Computed values

DFT (PBEsol) run on 6H-ZnS (#186) finished: volume = 19.2 A^3/atom [measured: ZnS (4-layer polytype, P63mc): volume = 19.81 Å³/atom (diffraction)]
SevenNet-l3i5 (machine-learned potential) run on strontium ruthenium tin oxide Sr2RuSnO6 (#12), +1% axial strain in the [100] direction finished: volume = 13.3 A^3/atom
PET-OMAD-S (machine-learned potential) run on lutetium tantalum oxide LuTaO4 (#115), P = 4 GPa finished: volume = 10.8 A^3/atom [measured: LuTaO4 (P2/c) at ambient pressure: volume = 11.92 Å³/atom (diffraction)]
revPBE run on yttrium telluride YTe (#187) finished: volume = 30.1 A^3/atom [measured: YTe (Fm-3m): volume = 28.57 Å³/atom (diffraction)]
PET-OMat-S (machine-learned potential) run on Nb2Ti3N5 (I4/mmm), +3% uniaxial strain along [100] finished: volume = 10.4 A^3/atom
MACE-MPA-0 (machine-learned potential) run on iridium cobalt germanide IrCoGe (#194) finished: volume = 13.1 A^3/atom
DFT (PBEsol) run on ordered W0.5Mo0.5Ru3 (#187) finished: volume = 13.9 A^3/atom
MACE-MPA-0 (machine-learned potential) run on calcite-type GaBO3 (R-3c), +1% biaxial strain in the (0001) plane finished: volume = 9.1 A^3/atom [measured: unstrained GaBO3 (R-3c): volume = 8.53 Å³/atom (100 K, diffraction)]
r2SCAN+rVV10 run on ordered Sn0.25Ge0.25Si0.5O2 (#5) finished: volume = 14.1 A^3/atom
MACE-MPA-0+D3(BJ) (machine-learned potential) run on lanthanum scandium aluminum oxide La2ScAl3O9 (#65), P = 2 GPa finished: volume = 10.3 A^3/atom
PET-OMAD-S (machine-learned potential) run on Ru3Pt intermetallic (#221) finished: volume = 13.7 A^3/atom
MACE-MPA-0 (machine-learned potential) run on Ni3Cu3Sn2 intermetallic (#6), P = 2.5 GPa finished: volume = 13.3 A^3/atom